DFT results

tetragonal TlLaO (P4/nmm) | r2SCAN | cell volume per atom: 24.0 Å³ per atom
U3ScSb5 (P63/mcm) | r2SCAN+rVV10 | cell volume per atom: 25.9 Å³ per atom [measured: volume 25.30 Å³/atom (293 K, diffraction)]
Sr4Cu3Au (Pmm2) | r2SCAN | cell volume per atom: 28.5 Å³ per atom
tetragonal YbOSe (P4/nmm) | r2SCAN | cell volume per atom: 19.2 Å³ per atom
orthorhombic Ca3ZnSn2 (Pnma) | r2SCAN | cell volume per atom: 29.1 Å³ per atom
Ba3Cu11 (Immm) | r2SCAN | cell volume per atom: 19.3 Å³ per atom
monoclinic Ca4Pt4Ge3 (C2/c) | r2SCAN | cell volume per atom: 20.5 Å³ per atom
triclinic C17H14F3N3O2S (P-1) | r2SCAN+rVV10 | cell volume per atom: 9.8 Å³ per atom
tetragonal Zr2FePdSb2 (I-42d) | r2SCAN | cell volume per atom: 20.1 Å³ per atom
tetragonal BaLa2CuS5 (I4/mcm) | r2SCAN | cell volume per atom: 23.9 Å³ per atom
Ce3PuO7 (Cmcm) | r2SCAN+U | cell volume per atom: 15.4 Å³ per atom
tetragonal USbN (P4/nmm) | r2SCAN | cell volume per atom: 19.5 Å³ per atom